{"compound": "MgCu4Bi", "space_group": "F-43m, cubic", "method": "BLYP", "remark": "doubtful", "DOS within ~0.4 eV of E_F [states/eV per atom]": 0.329}
{"compound": "Gd2S3-type Y2O3", "space_group": "Pnma", "method": "r²SCAN", "bulk elastic modulus [GPa]": 156, "experimental value": "Y2O3 (C-type cubic bixbyite, Ia-3): bulk modulus 147 GPa (powder, high-pressure XRD)"}
{"compound": "InGa4As4Sb", "space_group": "Imm2, orthorhombic", "system": "(100) face, 8.3 Å film", "method": "PBEsol+D3", "electron affinity (EA) [eV]": 3.92}
{"compound": "Cr2ZrS4", "space_group": "C2/m", "method": "PET-OMat-S (machine-learned potential)", "Hill-averaged shear modulus G_H [GPa]": 46.52, "VRH-averaged elastic modulus E [GPa]": 114.0, "Hill-averaged Poisson ratio": 0.225, "longitudinal sound velocity v_l (polycrystalline) [km/s]": 5.575, "S-wave velocity of the polycrystalline material [km/s]": 3.320, "θ_D from elastic constants [K]": 416.1}
{"compound": "Be6NiO8", "space_group": "Fm-3m, cubic", "method": "GGA-PBEsol", "ΔE_f [eV per atom]": -2.03}
{"compound": "WV2IrO8", "space_group": "Imm2", "method": "r²SCAN", "DOS within ~0.4 eV of E_F [states/eV per atom]": 0.227, "degree of spin polarisation around E_F [%]": 82.48, "largest single-site spin moment (m_max) [μ_B]": 1.431}
{"compound": "HfMo2Ga2", "system": "(100) film, about 10 Å thick (on the ordered crystal's own axes), with Al for the outermost Ga", "method": "r²SCAN", "calculated band gap [eV]": 0.00}
{"compound": "InAl4P4As", "space_group": "R3m", "system": "(11-20) surface, 4.0 Å film", "method": "PBEsol+D3(BJ)", "remark": "doubtful: it includes the strain energy of another functional's geometry", "γ_surf [J m-2]": 0.98}
{"compound": "NpSeO5", "space_group": "P21/m, monoclinic", "system": "2D sheet, 2 layers", "method": "EV93", "remark": "doubtful: the result may owe much to the strain of another method's geometry", "electron affinity (EA) [eV]": 5.41}
{"compound": "CsFeGaF6", "space_group": "P312", "system": "(11-20) surface, 10.8 Å film", "method": "LDA", "remark": "doubtful: it includes the strain energy of another functional's geometry", "γ_surf [J m-2]": 0.54}
{"compound": "Li2O", "space_group": "Fm-3m, cubic", "system": "Hf_Li defect, 1 in 32", "method": "LDA", "remark": "doubtful: it includes the strain energy of another functional's geometry", "substitutional energy [eV]": 6.07}
{"compound": "CaZn3Ga", "space_group": "I4mm, tetragonal", "method": "SOGGA", "DOS within ~0.4 eV of E_F [states/eV per atom]": 0.401}
{"compound": "MnP-type PtGe", "system": "(110) face, 4.7 Å film", "method": "r2SCAN+SOC", "DOS within ~0.2 eV of E_F [states/eV per atom]": 0.376}
{"compound": "BaAgGa3", "space_group": "I4mm, tetragonal", "system": "V_Ba^{0} defect, 25-atom cell", "method": "r²SCAN", "average outward movement of the atoms coordinating the defect site [Å]": -0.051, "largest host-atom relaxation distance [Å]": 0.151}
{"compound": "Sn4GeS4Se6", "space_group": "Cm, monoclinic", "system": "2D sheet, 2 layers", "method": "HISS", "calculated minimum direct energy gap [eV]": 1.479, "hole effective mass m_h* harmonically averaged over directions [mₑ]": 0.358}
{"compound": "MgIn2Te4", "space_group": "Ama2", "method": "MGGAC", "hole effective mass m_h* harmonically averaged over directions [mₑ]": 0.621}
{"compound": "MnCu4In", "space_group": "P63mc", "system": "(10-10) surface, 12.7 Å film", "method": "HSE", "E_vac − E_F [eV]": 4.35}
{"compound": "Li2AgInCl6", "space_group": "R3, rhombohedral", "system": "Pb_In defect, 1 in 4", "method": "r2SCAN+rVV10", "calculated widest DOS gap near the Fermi level E_F [eV]": 2.899, "calculated energy gap between occupied and unoccupied states [eV]": 0.000}
{"compound": "FrAsSe3", "space_group": "P21", "method": "r²SCAN", "a [Å]": 5.047, "lattice constant b [Å]": 8.188, "cell parameter along the c axis [Å]": 8.878}
{"compound": "MgRuCoSi", "space_group": "F-43m, cubic", "system": "(110) face, 8.2 Å film", "method": "HSE", "calculated band gap [eV]": 0.00}
{"compound": "La3PdIn11", "space_group": "P4/mmm, tetragonal", "system": "V_La^{0} defect (12-fold site), 30-atom cell", "method": "BEEF-vdW", "DOS within ~0.4 eV of E_F [states/eV per atom]": 0.530}
{"compound": "Pt3Al", "space_group": "P4/mbm, tetragonal", "system": "Zn_Al defect, 12.5% Zn", "method": "HSEsol", "remark": "doubtful: the k-mesh, or the interpolation on it, may be too coarse", "DOS within ~0.4 eV of E_F [states/eV per atom]": 0.411}
{"compound": "RbLi2SbBr6", "space_group": "R-3, rhombohedral", "method": "LDA", "⟨ε_∞⟩": 3.520, "mean long-wavelength refractive index": 1.876, "optical anisotropy Δn (n_e − n_o)": -0.275}
{"compound": "CrFeRh14", "space_group": "P4/mmm", "system": "Ru substituting for Rh (site 2 of 5), 1 in 28", "method": "r²SCAN", "substitutional energy [eV]": 0.07}
{"compound": "TiMnS4", "space_group": "P2/m, monoclinic", "system": "2D sheet, 1 layer", "method": "LDA", "net magnetic moment μ [μ_B/atom]": 0.47}
{"compound": "Mn6IrCo", "space_group": "P-6m2, hexagonal", "system": "Co_Mn^{0} defect (site 2 of 2), 24-atom cell, from the pure elements", "method": "r²SCAN", "formation enthalpy [eV]": -0.20}
{"compound": "BaSr2GaO4F", "space_group": "I4/mcm, tetragonal", "system": "Se_O defect, 1 in 16", "method": "ωB97X", "calculated widest DOS gap near the Fermi level E_F [eV]": 9.701, "calculated energy gap between occupied and unoccupied states [eV]": 9.701}
{"compound": "Mg5Se4Te", "space_group": "I-4m2, tetragonal", "system": "(100) face, 6.4 Å film", "method": "rVV10", "ionisation energy [eV]": 5.45}
{"compound": "BaTi4O6", "space_group": "P4/mmm, tetragonal", "system": "V_O^{0} defect (6-fold site), 33-atom cell", "method": "r²SCAN", "average outward movement of the atoms coordinating the defect site [Å]": 0.094, "largest host-atom relaxation distance [Å]": 0.094}
{"compound": "CrInSe3", "space_group": "Cmc21, orthorhombic", "method": "rev-vdW-DF2", "ΔE_f [eV per atom]": -0.44}
{"compound": "TiMo2Ge6", "space_group": "C222, orthorhombic", "system": "Si_Ge defect (next to 5 Ge, 2 Mo and 3 Ti), 1 in 24", "method": "GGA-PBEsol", "substitutional energy [eV]": -0.34}
{"compound": "CdI2-type SiS2", "space_group": "P-3m1, trigonal", "system": "2D sheet, 2 layers", "method": "HSE06+D3", "average nearest-neighbor distance ⟨d_NN⟩ [Å]": 2.289, "thickness between the outermost atoms [Å]": 8.618, "mean spacing of neighbouring layers [Å]": 6.010}